Simulation summary

At the DFT (r2SCAN) level, ZrNb$_{5}$Au$_{2}$ (No. 115) shows a density of states within about 0.4 eV of the Fermi level of 1.021 states/eV per atom and an energy of mixing from Nb3Au and Zr3Au in the Pm-3n structure of -0.142 meV/atom.

According to DFT-PBEsol, LSO (No. 14) has a lattice constant a of 9.035 Å, a lattice constant b of 6.610 Å, a lattice constant c of 6.603 Å and a β of the conventional cell of 101.0 °. Experimentally, it has a = 8.987, b = 6.706, c = 6.595 Å (X-ray diffraction, on the paper's own axes).